{"compound": "AlBN2", "space_group": "P-4m2", "system": "+2% biaxial strain in the (110) plane, other dimensions held", "method": "r2SCAN+D3(BJ)", "average electron effective mass [mₑ]": 0.40}
{"compound": "tetragonal Ga₂InAs₃", "space_group": "I-4m2", "method": "DFT-PBEsol", "remark": "without LO-TO splitting", "highest Γ-point phonon frequency [cm^-1]": 250}
{"compound": "CuGaSeTe", "space_group": "I212121", "system": "+2% biaxial strain in the (001) plane", "method": "DFT (LDA)", "remark": "doubtful: the gap is so narrow that the bands may be crossed or inverted", "computed band gap [eV]": 0.05, "observed": "CuGaSeTe (I-42d): band gap 1.4 eV (film, optical transmittance and reflectance)"}
{"compound": "trigonal SnSi₃", "space_group": "P3m1", "method": "DFT-PBE", "V/N [Å^3/atom]": 24.0}
{"compound": "Sc3AlN4", "space_group": "I4/mmm", "method": "PET-MAD-S 1.6 (machine-learned potential)", "V/N [Å^3/atom]": 10.6}
{"compound": "cubic SnCoRu₂", "space_group": "Fm-3m", "method": "DFT-PBEsol", "Debye temperature (elastic) [K]": 357.2}
{"compound": "SrSnHf2O6", "space_group": "P4/mmm", "system": "at 4 GPa", "method": "HSE06@PBE", "computed smallest direct gap [eV]": 4.171}
{"compound": "triclinic Te₄Se₅", "space_group": "P1", "system": "P1-ordered, unlike-pair fraction 22%", "method": "DFT-PBEsol", "formation energy per atom [eV per atom]": 0.02}